{"compound": "Cu2Cd3Se4", "space_group": "P-4m2", "method": "a Pourbaix diagram (r²SCAN+rVV10, with tabulated energies of ions and oxides)", "highest atomic fraction in aqueous or gaseous species (excluding O and H atoms) at pH 7 over the potential range −0.7 to 0.7 V [%]": 78, "volume ratio of oxygen-containing solid products to the parent phase at its least stable potential between −0.7 and 0.7 V at pH 7": 0.2, "max. ΔG_pbx (pH 7, −0.7 to 0.7 V) [eV atom⁻¹]": 0.40}
{"compound": "orthorhombic BaCdO2", "space_group": "#62", "method": "a Pourbaix diagram (r²SCAN+rVV10, with tabulated energies of ions and oxides)", "highest atomic fraction in aqueous or gaseous species (excluding O and H atoms) at pH 7 over the potential range −0.7 to 0.7 V [%]": 100, "volume ratio of oxygen-containing solid products to the parent phase at its least stable potential between −0.7 and 0.7 V at pH 7": 0.0, "max. ΔG_pbx (pH 7, −0.7 to 0.7 V) [eV atom⁻¹]": 0.93}
{"compound": "orthorhombic SrHgSe2", "space_group": "#62", "method": "a Pourbaix diagram (r²SCAN+rVV10, with tabulated energies of ions and oxides)", "highest atomic fraction in aqueous or gaseous species (excluding O and H atoms) at pH 7 over the potential range −0.7 to 0.7 V [%]": 75, "volume ratio of oxygen-containing solid products to the parent phase at its least stable potential between −0.7 and 0.7 V at pH 7": 0.0, "max. ΔG_pbx (pH 7, −0.7 to 0.7 V) [eV atom⁻¹]": 0.70}
{"compound": "orthorhombic Tl2Cd3Se4", "space_group": "#26", "method": "a Pourbaix diagram (r²SCAN+rVV10, with tabulated energies of ions and oxides)", "highest atomic fraction in aqueous or gaseous species (excluding O and H atoms) at pH 7 over the potential range −0.7 to 0.7 V [%]": 100, "volume ratio of oxygen-containing solid products to the parent phase at its least stable potential between −0.7 and 0.7 V at pH 7": 0.0, "max. ΔG_pbx (pH 7, −0.7 to 0.7 V) [eV atom⁻¹]": 0.48}
{"compound": "trigonal YBiOSe2", "space_group": "#164", "method": "a Pourbaix diagram (r²SCAN+rVV10, with tabulated energies of ions and oxides)", "highest atomic fraction in aqueous or gaseous species (excluding O and H atoms) at pH 7 over the potential range −0.7 to 0.7 V [%]": 75, "volume ratio of oxygen-containing solid products to the parent phase at its least stable potential between −0.7 and 0.7 V at pH 7": 0.0, "max. ΔG_pbx (pH 7, −0.7 to 0.7 V) [eV atom⁻¹]": 0.57}
{"compound": "cubic RhSbSe", "space_group": "#198", "method": "a Pourbaix diagram (r²SCAN+rVV10, with tabulated energies of ions and oxides)", "highest atomic fraction in aqueous or gaseous species (excluding O and H atoms) at pH 7 over the potential range −0.7 to 0.7 V [%]": 33, "volume ratio of oxygen-containing solid products to the parent phase at its least stable potential between −0.7 and 0.7 V at pH 7": 1.1, "max. ΔG_pbx (pH 7, −0.7 to 0.7 V) [eV atom⁻¹]": 0.31}
{"compound": "orthorhombic CuHgGaSe3", "space_group": "#20", "method": "a Pourbaix diagram (r²SCAN, with tabulated energies of ions and oxides)", "highest atomic fraction in aqueous or gaseous species (excluding O and H atoms) at pH 7 over the potential range −0.7 to 0.7 V [%]": 50, "volume ratio of oxygen-containing solid products to the parent phase at its least stable potential between −0.7 and 0.7 V at pH 7": 0.0, "max. ΔG_pbx (pH 7, −0.7 to 0.7 V) [eV atom⁻¹]": 0.43}
{"compound": "K2HgSnSe4", "space_group": "I-42m", "method": "a Pourbaix diagram (r²SCAN+rVV10, with tabulated energies of ions and oxides)", "highest atomic fraction in aqueous or gaseous species (excluding O and H atoms) at pH 7 over the potential range −0.7 to 0.7 V [%]": 88, "volume ratio of oxygen-containing solid products to the parent phase at its least stable potential between −0.7 and 0.7 V at pH 7": 0.2, "max. ΔG_pbx (pH 7, −0.7 to 0.7 V) [eV atom⁻¹]": 0.70}
{"compound": "YCuOSe", "space_group": "R-3m", "method": "a Pourbaix diagram (r²SCAN+rVV10, with tabulated energies of ions and oxides)", "highest atomic fraction in aqueous or gaseous species (excluding O and H atoms) at pH 7 over the potential range −0.7 to 0.7 V [%]": 67, "volume ratio of oxygen-containing solid products to the parent phase at its least stable potential between −0.7 and 0.7 V at pH 7": 0.3, "max. ΔG_pbx (pH 7, −0.7 to 0.7 V) [eV atom⁻¹]": 0.41}
{"compound": "monoclinic Tl2Hg3Se4", "space_group": "#15", "method": "a Pourbaix diagram (r²SCAN+rVV10, with tabulated energies of ions and oxides)", "highest atomic fraction in aqueous or gaseous species (excluding O and H atoms) at pH 7 over the potential range −0.7 to 0.7 V [%]": 67, "volume ratio of oxygen-containing solid products to the parent phase at its least stable potential between −0.7 and 0.7 V at pH 7": 0.0, "max. ΔG_pbx (pH 7, −0.7 to 0.7 V) [eV atom⁻¹]": 0.52}
{"compound": "BiIrSe", "space_group": "P213", "method": "a Pourbaix diagram (r²SCAN+rVV10, with tabulated energies of ions and oxides)", "highest atomic fraction in aqueous or gaseous species (excluding O and H atoms) at pH 7 over the potential range −0.7 to 0.7 V [%]": 33, "volume ratio of oxygen-containing solid products to the parent phase at its least stable potential between −0.7 and 0.7 V at pH 7": 0.0, "max. ΔG_pbx (pH 7, −0.7 to 0.7 V) [eV atom⁻¹]": 0.39}
{"compound": "trigonal Tl2Pb3Se4", "space_group": "#164", "method": "a Pourbaix diagram (r²SCAN+rVV10, with tabulated energies of ions and oxides)", "highest atomic fraction in aqueous or gaseous species (excluding O and H atoms) at pH 7 over the potential range −0.7 to 0.7 V [%]": 100, "volume ratio of oxygen-containing solid products to the parent phase at its least stable potential between −0.7 and 0.7 V at pH 7": 0.0, "max. ΔG_pbx (pH 7, −0.7 to 0.7 V) [eV atom⁻¹]": 0.40}
{"compound": "monoclinic bismuth(III) telluride", "space_group": "#12", "method": "a Pourbaix diagram (r²SCAN+rVV10, with tabulated energies of ions and oxides)", "highest atomic fraction in aqueous or gaseous species (excluding O and H atoms) at pH 7 over the potential range −0.7 to 0.7 V [%]": 60, "volume ratio of oxygen-containing solid products to the parent phase at its least stable potential between −0.7 and 0.7 V at pH 7": 0.7, "max. ΔG_pbx (pH 7, −0.7 to 0.7 V) [eV atom⁻¹]": 0.95}
{"compound": "rhombohedral Bi2Se3", "space_group": "R-3m", "method": "a Pourbaix diagram (r²SCAN+rVV10, with tabulated energies of ions and oxides)", "highest atomic fraction in aqueous or gaseous species (excluding O and H atoms) at pH 7 over the potential range −0.7 to 0.7 V [%]": 60, "volume ratio of oxygen-containing solid products to the parent phase at its least stable potential between −0.7 and 0.7 V at pH 7": 0.0, "max. ΔG_pbx (pH 7, −0.7 to 0.7 V) [eV atom⁻¹]": 0.81}
{"compound": "LaBiOSe2", "space_group": "P-3m1", "method": "a Pourbaix diagram (r²SCAN+rVV10, with tabulated energies of ions and oxides)", "highest atomic fraction in aqueous or gaseous species (excluding O and H atoms) at pH 7 over the potential range −0.7 to 0.7 V [%]": 75, "volume ratio of oxygen-containing solid products to the parent phase at its least stable potential between −0.7 and 0.7 V at pH 7": 0.0, "max. ΔG_pbx (pH 7, −0.7 to 0.7 V) [eV atom⁻¹]": 0.56}